Calculated properties

Within PBE+D3(BJ), Al8Te2Se3S3 [P3m1] is found to have an atomic volume of 24.6 Å^3/atom.
Within DFT (LDA), Co$_{2}$GeSi [P2$_{1}$] is found to have an atomic volume of 11.0 Å^3/atom.
Within DFT (r2SCAN), Cs$_{2}$F$_{6}$GaLi [P$\bar{3}$m1] is found to have an atomic volume of 17.0 Å^3/atom. As measured, it has a volume of 17.20 Å³/atom (diffraction).
CGa$_{2}$O [R3m] was studied in SevenNet-l3i5 (machine-learned potential), where its atomic volume equals 12.8 Å^3/atom.
Within DFT (PBE), Hf$_{4}$O$_{20}$STe$_{3}$ [Pm] is found to have an atomic volume of 17.8 Å^3/atom.
AlAsGa$_{3}$InSb$_{4}$ [Cm] was studied in PET-OMat-S (machine-learned potential), where its atomic volume equals 29.8 Å^3/atom.
Re$_{2}$Ta [I4/mmm] was studied in DFT (PBEsol), where its atomic volume equals 15.5 Å^3/atom.
Ag2Ni3Sn2 [C2/m] was studied in DFT (PBE), where its atomic volume equals 17.6 Å^3/atom.
Within DFT (PBEsol), Li [Fm$\bar{3}$m] is found to have an atomic volume of 20.0 Å^3/atom. Experiment gives it a volume of 21.35 Å³/atom (diffraction).
Within DFT (PBEsol), baddeleyite (O$_{2}$Zr) is found to have an atomic volume of 11.6 Å^3/atom. Experiment gives it a volume of 11.74 Å³/atom (diffraction).
MgCd4Se5 [Cm] was studied in DFT (LDA), where its atomic volume equals 26.7 Å^3/atom.
Within DFT (PBEsol), half-Heusler BiCoZr is found to have an atomic volume of 19.3 Å^3/atom.
InN$_{2}$Y [P4/mmm] was studied in DFT (PBE), where its atomic volume equals 14.2 Å^3/atom.
Ru$_{3}$SiV$_{2}$Zr$_{3}$ [P$\bar{6}$] was studied in DFT (PBE), where its atomic volume equals 16.6 Å^3/atom.
monoclinic InSe [C2/m] was studied in PBE+D3(BJ), where its atomic volume equals 25.8 Å^3/atom.
Within DFT (LDA), fcc Co is found to have an atomic volume of 10.0 Å^3/atom. In experiments on it, the volume is 11.13 Å³/atom (291 K, diffraction).
Within SevenNet-0 (machine-learned potential), Cl$_{3}$Cs$_{2}$HgI$_{3}$Pd [Fmm2] is found to have an atomic volume of 39.4 Å^3/atom.
Nb2V2CN3 [Imm2] was studied in DFT (PBEsol), where its atomic volume equals 9.7 Å^3/atom.
Within MACE-MPA-0 (machine-learned potential), H$_{3}$NO$_{6}$Sr$_{2}$ [P$\bar{6}$2m] is found to have an atomic volume of 11.8 Å^3/atom. When H3NO6Sr2 (P-62m) is measured, the volume is 11.20 Å³/atom (293 K, diffraction).
HfMoN$_{2}$ [P$\bar{6}$m2] was studied in DFT (r2SCAN), where its atomic volume equals 10.8 Å^3/atom.
Ga$_{2}$GeLi$_{2}$Si [P$\bar{4}$m2] was studied in DFT (PBEsol) (remark: doubtful), where its atomic volume equals 17.2 Å^3/atom.
cubic BaO$_{3}$Zr was studied in PET-MAD-S 1.6 (machine-learned potential), where its atomic volume equals 14.8 Å^3/atom. As measured, it has a volume of 14.73 Å³/atom (diffraction).
AuPtTi$_{2}$ [P4/mmm] was studied in PET-OMat-S (machine-learned potential), where its atomic volume equals 16.2 Å^3/atom.
Within DFT (LDA), Pt is found to have an atomic volume of 14.7 Å^3/atom. Measurements on it find a volume of 15.09 Å³/atom (diffraction).